{"compound": "Ta-Pd compound TaPd₃", "space_group": "Pmmn, orthorhombic", "system": "(001)-oriented surface, 14.5 Å film", "method": "r2SCAN+SOC", "density of states N(E) averaged over approximately EF ± 0.2 eV [states/eV per atom]": 0.499}
{"compound": "PdTeSe", "space_group": "P2₁/m, monoclinic", "system": "neutral selenium self-interstitial (Seᵢ), 48-atom cell, from the pure elements", "method": "MS1", "remark": "doubtful: it includes the strain energy of another functional's geometry", "defect formation energy [eV]": 2.41}
{"compound": "Ti-Fe-Pd compound Ti₃FePd₁₂", "space_group": "P6̄m2, hexagonal", "system": "neutral vacancy on the palladium sublattice (V_Pd) (next to 2 Fe, 8 Pd and 2 Ti), 48-atom cell", "method": "PBEsol", "net magnetic moment of the simulation cell (spin only) [μB]": 14.04, "maximum local spin moment [μB]": 3.447}
{"compound": "Nb-V-Mo compound Nb₂V₅Mo₅", "space_group": "C2/m, monoclinic", "system": "neutral molybdenum antisite on the niobium site (Mo_Nb), 36-atom cell, from the pure elements", "method": "PBEsol", "defect formation energy [eV]": -0.24}
{"compound": "calcium magnesium nitride Ca₆Mg₂N", "space_group": "Fm3̄m, cubic", "system": "(111)-oriented surface, 11.8 Å film", "method": "HSE06", "remark": "doubtful: it includes the strain energy of another functional's geometry", "specific surface energy [J m-2]": 0.57}
{"compound": "MgGeAs2", "space_group": "I-42d", "system": "Be substituting for Mg, 1 in 10", "method": "HSEsol", "calculated widest band gap in the vicinity of the Fermi level [eV]": 1.543, "calculated energy separation between the highest filled and lowest empty states [eV]": 1.543}
{"compound": "HfTeH2", "space_group": "R3m", "system": "(11-20) surface, 7.1 Å film", "method": "MS0", "calculated Eg (direct) [eV]": 1.290}
{"compound": "Zr-Pd-Ni-Al compound Zr₂Pd₃NiAl₂", "space_group": "P3m1, trigonal", "method": "HSE06", "density of states N(E) averaged over approximately EF ± 0.4 eV [states/eV per atom]": 0.456}
{"compound": "Ga₃AlPAs₃", "space_group": "P3m1, trigonal", "system": "(112̄0)-oriented surface, 5.9 Å film", "method": "r2SCAN", "electron affinity χ [eV]": 4.48}
{"compound": "TaNiCu", "space_group": "P-6m2", "system": "(11-20) surface, 4.1 Å film", "method": "PBEsol", "vacuum work function [eV]": 4.77}
{"compound": "Ca-Ni-Ga compound CaNi₂Ga₂", "space_group": "P4/nmm, tetragonal", "system": "(100)-oriented surface, 8.2 Å film", "method": "r2SCAN", "density of states N(E) averaged over approximately EF ± 0.2 eV [states/eV per atom]": 0.555}
{"compound": "monoclinic lead(II) selenate", "method": "PBEsol", "V/N [A^3/atom]": 15.0, "experiment": "volume = 14.95 Å³/atom (diffraction)"}
{"compound": "sodium nickel dioxide", "space_group": "P2₁/c, monoclinic", "system": "(110)-oriented surface, 11.7 Å film", "method": "HSE06", "ionization energy [eV]": 5.05}
{"compound": "Sc4Ga2O", "space_group": "I4/mmm", "system": "(100) surface, 8.4 Å film", "method": "r2SCAN+D3(BJ)-ATM", "calculated band-gap energy [eV]": 0.00}
{"compound": "palladium silver selenide Pd₂AgSe₄", "space_group": "Fd3̄m, cubic", "system": "neutral vacancy on the selenium sublattice (V_Se), 56-atom cell", "method": "HSE06", "density of states N(E) averaged over approximately EF ± 0.4 eV [states/eV per atom]": 0.356}
{"compound": "Pt-Cu-Al compound PtCuAl", "space_group": "P3̄m1, trigonal", "system": "(112̄0)-oriented surface, 8.5 Å film", "method": "MACE-MPA-0 (machine-learned potential)", "specific surface energy [J m-2]": 1.17}